First-principles data

[r2SCAN] YAgSn (space group P63mc): average volume per atom = 24 Å^3/atom
[r2SCAN] InAgPu (space group P-6m2): average volume per atom = 23 Å^3/atom
[r2SCAN] CdCu₂GeTe₂Se₂ (space group C2): average volume per atom = 26 Å^3/atom
[r2SCAN] HfTe₅ (space group Cmcm): average volume per atom = 35 Å^3/atom; vs experiment: volume 32.95 Å³/atom (diffraction)
[r2SCAN+rVV10] La2InSi2 (space group P4/mbm): average volume per atom = 25 Å^3/atom
[r2SCAN+rVV10] NaSbBr₄ (space group C2/c): average volume per atom = 32 Å^3/atom
[HSE06] Ba5SrMo4O18 (space group C2): average volume per atom = 15 Å^3/atom
[HSE06] PaLa₃O₇ (space group Cmcm): average volume per atom = 16 Å^3/atom
[r2SCAN] Zn₂Cd₂Te₃Se (space group C2): average volume per atom = 30 Å^3/atom
[rev-vdW-DF2] Rb2Sn2O3 (space group R-3m): average volume per atom = 23 Å^3/atom; vs experiment: volume 23.07 Å³/atom (diffraction)
[r2SCAN+U] Tb2MnSbO7 (space group Imma): average volume per atom = 12 Å^3/atom
[r2SCAN] Nd₂Ge₂O₇ (space group Fd-3m): average volume per atom = 12 Å^3/atom
[r2SCAN+U] quadruple perovskite Cr₄Cu₃YO₁₂: average volume per atom = 10 Å^3/atom
[r2SCAN] Cu₃PdZr₄ (space group Cm): average volume per atom = 18 Å^3/atom
[r2SCAN+rVV10] Sr3Ga2O6 (space group P1): average volume per atom = 16 Å^3/atom
[r2SCAN+U] BiFeO3 (space group P4mm): average volume per atom = 13 Å^3/atom; vs experiment: BiFeO3 (R3c): volume 12.36 Å³/atom (296 K, diffraction)
[r2SCAN+rVV10] bismuthinite (Bi₂S₃): average volume per atom = 27 Å^3/atom; vs experiment: volume 25.11 Å³/atom (diffraction)
[r2SCAN] Fe13Si2 (space group P-1): average volume per atom = 12 Å^3/atom
[r2SCAN] V₄Ca₃O₁₃ (space group C2/c): average volume per atom = 15 Å^3/atom
[r2SCAN] Ba2MgAsP (space group Cmc21): average volume per atom = 32 Å^3/atom
[r2SCAN] Mo₂La₂C₃ (space group C2/m): average volume per atom = 17 Å^3/atom
[r2SCAN-L] Cu₆Pd (space group R-3m): average volume per atom = 12 Å^3/atom
[HSE06] BiMnO₅As (space group P-1): average volume per atom = 14 Å^3/atom
[r2SCAN] Ba3InN (space group Pm-3m), no spin: average volume per atom = 35 Å^3/atom